Calculated properties

DFT-HSE06 gives monoclinic Zn3PbSe2Te2 (space group Pm) a computed direct band gap of 2.276 eV.
DFT (LDA) predicts that monoclinic SnPbBa2O6 (space group C2/m) has a computed direct band gap of 0.385 eV.
r2SCAN+rVV10 predicts that tetragonal ReNCl4 (space group I4) has a computed direct band gap of 1.374 eV.
DFT-PBEsol gives tetragonal Ga2ZnGeN4 (space group I-42m) (biaxial ε∥ = +1.5%, (001) plane) a computed direct band gap of 1.514 eV. In experiments on unstrained Ga2ZnGeN4 (alloy, P63mc), the band gap is 3.02 eV.
DFT-HSE06 predicts that rhombohedral Zn3Mg2S2Se3 (space group R3m) has a computed direct band gap of 2.757 eV.
DFT-HSE06 predicts that Cu2TeF6 (space group P-31m) has a computed direct band gap of 2.736 eV.
GW (G0W0 from HSE06) predicts that monoclinic Zn4BeSe2Te3 (space group Cm) (at a pressure of 1 GPa) has a computed direct band gap of 2.777 eV.
DFT-HSE06 gives trigonal TiCsO6I (space group P312) (biaxial ε∥ = -3%, (0001) plane) a computed direct band gap of 4.109 eV.
DFT-HSE06 gives Mo2WSi6 (space group C222) a computed direct band gap of 1.068 eV and a reciprocal of the direction-averaged inverse hole effective mass of 0.428 m₀.
rVV10 predicts that Zn2Al2Se5 (space group P-3m1) has a computed direct band gap of 0.533 eV.
r2SCANh gives rhombohedral Ga3InP3Sb (space group R3m) (biaxial ε∥ = -0.5%, (0001) plane) a computed direct band gap of 0.506 eV.
DD-RSH-CAM gives rhombohedral AlCdSbSe (space group R3m) (in the CdAlSbS lattice) a computed direct band gap of 1.641 eV.
GW (G0W0 from HSE06) predicts that trigonal Zn3HgS3Te (space group P3m1) has a computed direct band gap of 1.078 eV.
r2SCAN0 gives trigonal In2ZnGeO6 (space group P-3m1) (in the ZnGa2GeO6 lattice) a computed direct band gap of 2.404 eV.
DFT-HSE06 gives monoclinic AgAuRb2S2 (space group C2/m) a computed direct band gap of 2.534 eV.
DFT-HSE06 gives monoclinic AgAuRb2Te2 (space group C2/m) (in the Rb2AuAgSe2 lattice) a computed direct band gap of 2.097 eV.
B1WC predicts that Ba3Zr2PbO9 (space group P-3m1) (-2.25% biaxial strain in the (0001) plane, other dimensions held) has a computed direct band gap of 5.078 eV.
DFT-HSE06 gives monoclinic NbBiO4 (space group C2/c) a computed direct band gap of 3.819 eV. As measured, NbBiO4 (P-1) has a band gap of 3.36 eV (powder, diffuse reflectance).
HISS predicts that tetragonal GaK2F5 (space group P4/mmm) has a computed direct band gap of 9.227 eV.
GW (G0W0 from r2SCAN) predicts that bct Si (space group I4/mmm) (at 2 GPa) has a computed direct band gap of 0.979 eV. Measurements on Si (Fd-3m) at ambient pressure find a smallest direct gap of 3.37 eV (298 K).
r2SCAN+D3(BJ) gives orthorhombic BiZnI (space group Cmcm) a computed direct band gap of 0.199 eV.
r2SCAN+D3(BJ) predicts that rhombohedral Al2CaS4 (space group R-3m) ([1-100]–[0001] shear strain: +4.5%) has a computed direct band gap of 2.268 eV. In experiments on unstrained Al2CaS4 (Fddd), the band gap is 4.63 eV (single crystal, 300 K, optical energy gap).
DFT-HSE06 gives 2H-SiC (-3% [0001] uniaxial strain) a computed direct band gap of 4.887 eV. Experimentally, unstrained SiC (3C, F-43m) has a smallest direct gap of 6.0 eV (298 K).
revPBE0 predicts that tetragonal Cu2MgGeSe4 (space group I-42m) (+1.5% [001] uniaxial strain) has a computed direct band gap of 1.878 eV.
DFT-HSE06 predicts that triclinic SnCsTeS2 (space group P1) has a computed direct band gap of 2.148 eV.
DFT-HSE06 predicts that orthorhombic Ga2Ru (space group Fddd) (at a pressure of 1.5 GPa) has a computed direct band gap of 1.532 eV.
evGW0@r2SCAN gives hexagonal AlLaCO (space group P6_3mc) a computed direct band gap of 2.437 eV.
DFT (LDA) predicts that rhombohedral SrB2PtO6 (space group R-3) (biaxial ε∥ = +3%, (11-20) plane) has a computed direct band gap of 2.242 eV.
rVV10 gives orthorhombic Zn4Se3Te (space group Pmm2) ([100]–[001] shear strain: +1.8%) a computed direct band gap of 0.874 eV.
B3LYP gives monoclinic SnCuYSe2S (space group Cc) (+2.4% biaxial strain in (100), no Poisson relaxation) a computed direct band gap of 2.625 eV.
DFT-HSE06 gives RbIn2BiI6 (space group R3) a computed direct band gap of 2.624 eV.
revM06 gives monoclinic GaBiO3 (space group Cm) (biaxial ε∥ = +2%, (001) plane) a computed direct band gap of 6.241 eV.